First-principles data

Compound; Symmetry; System; Functional; Remark; Result; experimental value
LiO; P-6m2; -; LMBJ; -; "computed widest gap in the density of states around E_F 4.885 eV; computed E_gap (HOMO-LUMO) 4.885 eV"; LiO (P63/mmc): optical gap = 3.0 eV (powder, 295 K, UV/Vis diffuse reflectance)
BeCu2SiSe4; I-42m; S substituting for Se, 1 in 16; r²SCAN; -; "computed widest gap in the density of states around E_F 1.029 eV; computed E_gap (HOMO-LUMO) 1.029 eV"; -
ordered Si₀.₅Ge₀.₅; Pmma; substitutional Ga impurity at the Si site (site 3 of 3), 1-in-24 replacement; PBEsol; -; "computed widest gap in the density of states around E_F 0.219 eV; computed E_gap (HOMO-LUMO) 0.000 eV"; Si0.5Ge0.5 (alloy, amorphous): optical gap = 1.43 eV (film, hydrogenated a-Si,Ge:H, about 50 at.% Ge, magnetron sputtered, Tauc plot)
Ag₂Bi₂O₂SSe; P4mm; substitutional Cl impurity at the S site, 1-in-4 replacement; rVV10; -; "computed widest gap in the density of states around E_F 0.330 eV; computed E_gap (HOMO-LUMO) 0.000 eV"; -
chalcopyrite ZnGeP₂; I-42d; substitutional Re impurity at the Ge site, 1-in-8 replacement; HSE06; doubtful; computed widest gap in the density of states around E_F 0.447 eV; undoped ZnGeP2 (I-42d): band gap = 2.0 eV (single crystal, absorption edge and electroreflectance)
Cs₂AsTe₃; P2₁/c; -; r²SCAN+D3(BJ); -; "computed widest gap in the density of states around E_F 1.047 eV; computed E_gap (HOMO-LUMO) 1.047 eV"; -
ordered Hg₀.₁₂₅Zn₀.₈₇₅Se; Pm; substitutional Sb impurity at the Se site (site 3 of 8), 1-in-16 replacement; HSE06; doubtful: a missing or small moment may come from starting with too little spin, or none; "computed widest gap in the density of states around E_F 0.838 eV; total spin moment per cell 0.000 μB; largest single-site spin moment (m_max) 0.000 μB"; -
Ca₂Ta₂O₇; Fd-3m; substitutional Pd impurity at the Ca site, 1-in-8 replacement; HISS; -; "computed widest gap in the density of states around E_F 3.268 eV; computed E_gap (HOMO-LUMO) 3.268 eV"; -